Computed values

A neutral oxygen vacancy defect (next to 1 Pb and 2 Ti) in PbTi3O8 [Cmmm, No. 65] (pure-element reservoirs, 24-atom supercell) was studied in r2SCAN, where its E_form equals 1.70 eV.
Within HSEsol, a sheet of HfPtSSe3 [Pm, No. 6] (1 layer thick) is found to have a calculated E_g (direct) of 1.539 eV.
Ag3NbTe3S [R3m] was studied in PBEsol, where its ρ_calc equals 5.842 g/cm3, its nearest-neighbor distance averaged over all atoms equals 2.522 angstrom, its lattice constant a equals 8.526 angstrom, its unit cell dimension c equals 11.26 angstrom, its mean S–neighbor distance (4 nearest neighbors) equals 2.441 angstrom and its mean Te–neighbor distance (4 nearest neighbors) equals 2.718 angstrom.
Within PBE+D4, a neutral H interstitial in CaN2 [I4/mmm] (24-atom cell) is found to have an electronic density of states near the Fermi level (within about 0.4 eV) of 0.447 states/eV per atom.
Within PBE, the (111) surface of Ag [Fm-3m] (21.1 Å film) is found to have a calculated bandgap of 0.00 eV. When bulk Ag (Fm-3m) is measured, the band gap is 0 eV (a metal, no gap).
A (110) slab of half-Heusler TiCoSb (film thickness 12.5 Å) was studied in PET-OMat-S (machine-learned potential), where its E_surf equals 1.72 J m-2.
The (001) surface of rock-salt PbTe [Fm-3m] (6.6 Å film) was studied in PBE, where its E_surf equals 0.11 J m-2.
Boron replacing carbon (site 2 of 6) in SiC [Pm, No. 6] (substituted fraction x = 1/12) was studied in GFN1-xTB (tight binding), where its electronic density of states near the Fermi level (within about 0.4 eV) equals 0.046 states/eV per atom.